VGa in P2₁/m by r²SCAN (remark: doubtful: the cells may differ in a second way, such as a distortion that only some of them made, so their differences needn't come from the stated change) -> highest zone-centre vibration of the computed cell 316.2 cm⁻¹
Cs2SnI3Br in I4mm by GGA-PBEsol (remark: without LO-TO splitting) -> highest zone-center phonon frequency 121 cm⁻¹
BaMgAl3 in I-4m2 by r²SCAN -> formation energy -0.23 eV per atom
ordered Ba₀.₂₅Ca₀.₇₅S in P4/mmm by r²SCAN -> mean electron effective mass 0.45 electron masses
ordered Cs₀.₅RbK₀.₅AuBi in Pm by r²SCAN+D3(BJ)-ATM (remark: doubtful: it includes the strain energy of another functional's geometry) -> energy of mixing from CsK3Au2Bi2 and CsRb3Au2Bi2 in the Pm structure -1.042 meV/atom
HfSn2 in Cmcm, -1.5% biaxial strain in the (001) plane by GGA-PBEsol (remark: without LO-TO splitting) -> highest zone-center phonon frequency 178 cm⁻¹
ordered Ge₁.₅Sn₁.₅C in Pmm2 by GGA-PBEsol (remark: without LO-TO splitting) -> highest zone-center phonon frequency 695 cm⁻¹
PtMn in P4/mmm, [001] axis strained uniaxially by +0.8% by r²SCAN -> theoretical band gap 0.00 eV [experimental value: unstrained PtMn (P4/mmm): band gap 0 eV (metallic, no gap)]
BaZn₂Ni in R-3m by HSE -> density of states within about 0.2 eV of the Fermi level 0.499 states/eV per atom, mean Fermi velocity 5.899 10⁵ m/s
Ir₂MnGa in P4/mmm, in the unit cell of Ir₂ZnGa by r²SCAN -> mean distance to the nearest neighbour 2.597 Å, mean distance from the Mn site to its 8 nearest neighbours 2.626 Å
ordered ZrS₁.₅Te₀.₅ in P3m1, -1% biaxial strain parallel to (0001) by rVV10 -> lowest optical phonon at the zone centre (negative if imaginary) 26.52 cm⁻¹
CsInW2O8 in P-3m1 by r²SCAN -> lattice constant a 5.900 Å, lattice constant c 8.117 Å, density 5.044 g/cm³, mean distance to the nearest neighbour 1.922 Å, shortest distance from In to its first shell of neighbours 2.130 Å, longest distance from In to its first shell of neighbours 2.130 Å
LaTiNO₂ in I2₁2₁2₁ by r²SCAN+D3(BJ) -> lowest optical phonon at the zone centre (negative if imaginary) 29.76 cm⁻¹, mean electronic relative permittivity 7.710, long-wavelength refractive index (mean over directions) 2.777
ScTiCu₄GaAl in P4/mmm by r²SCAN -> density of states within about 0.2 eV of the Fermi level 0.269 states/eV per atom
Ba₂ZrPtO₆ in Fm-3m by AM05 -> theoretical band gap 1.43 eV
InGaF6 in R-3 by PET-MAD-S 1.6 (machine-learned potential) -> lowest optical phonon at the zone centre (negative if imaginary) 137.6 cm⁻¹
HfTaV₂Ge₂ in P4mm by DFT-LDA -> density of states within about 0.2 eV of the Fermi level 0.395 states/eV per atom
Ti₆HfAl in P-6m2 by GGA-PBEsol -> volume 17.2 Å³ per atom
ordered Sn₀.₅Ge₀.₅ in P6₃mc, [0001] axis strained uniaxially by +1% by r²SCAN -> lattice constant a 4.311 Å, lattice constant c 7.190 Å, density 5.493 g/cm³, mean distance to the nearest neighbour 2.652 Å, shortest distance from Ge to its first shell of neighbours 2.652 Å, longest distance from Ge to its first shell of neighbours 2.680 Å
Zr₃Mo₃N₄ in R32 by r²SCAN+SOC -> volume 12.7 Å³ per atom
Ba₂Se₃ in P-1 by rVV10 (remark: doubtful: it includes the strain energy of another functional's geometry) -> formation energy -1.62 eV per atom
m-HfO₂, [001] axis strained uniaxially by +1% by OFR2 -> volume 11.4 Å³ per atom [experimental value: unstrained HfO2 (P21/c): volume 11.53 Å³/atom (diffraction)]
CsCl-type IrGa by r²SCAN -> lattice constant a 3.029 Å, density 15.65 g/cm³, mean distance to the nearest neighbour 2.623 Å, mean distance from Ir to its 8 nearest neighbours 2.623 Å [experimental value: a = 3.004 Å (diffraction)]
Ca₃S₂BrCl in Cm by GGA-PBEsol -> volume 26.6 Å³ per atom
Y₂Co₂Te in P-6m2 by r²SCAN (remark: doubtful) -> bulk modulus 83 GPa
Rh₄As₄SO₃ in Cm by GGA-PBEsol -> lowest optical phonon at the zone centre (negative if imaginary) 119.4 cm⁻¹
β-Sn in I4₁/amd, +2.4% biaxial strain parallel to (100) by MS1 -> volume 27.2 Å³ per atom [experimental value: unstrained Sn (I41/amd): volume 27.06 Å³/atom (298 K, diffraction)]
MgSbS in Pmn2₁ by AM05 -> density of states within about 0.2 eV of the Fermi level 0.287 states/eV per atom
W2CuAl in Pmmm by GGA-PBEsol -> formation energy 0.17 eV per atom
Ga2AsSb in P3m1 by r²SCAN -> lattice constant a 4.165 Å, lattice constant c 13.73 Å, density 5.409 g/cm³, mean distance to the nearest neighbour 2.523 Å, shortest distance from Sb to its first shell of neighbours 2.594 Å, longest distance from Sb to its first shell of neighbours 2.666 Å
Y₂CuIn in Fm-3m by GGA-PBEsol -> density of states within about 0.2 eV of the Fermi level 0.879 states/eV per atom, mean Fermi velocity 2.176 10⁵ m/s, shear modulus (Hill average) 29.68 GPa, Young's modulus (Hill average) 77.95 GPa, elastic constant C11 96.76 GPa, elastic constant C12 55.92 GPa
Ni₂Si in Pmmn by GGA-PBEsol -> electron-phonon coupling constant λ 0.194, electrons' mean free path at 300 K 12.57 nm